Calculated properties

compound	space group	system	method	result	experiment
CaCu5-type LaCo<sub>5</sub>	P6/mmm	-	PBEsol	mean atomic volume 13.8 Å3/atom	volume 14.96 Å³/atom (diffraction)
monoclinic Ge3 Si7 Sn2	Cm	+3% [001] uniaxial strain, lateral dimensions fixed	PBEsol	density of electronic states g(E) within roughly 0.4 eV on either side of the Fermi level 0.201 states/eV per atom; energy difference ΔE with respect to the unstrained lattice 8.694 meV/atom; applied uniaxial stress (σ > 0 for tension) 4.124 GPa	-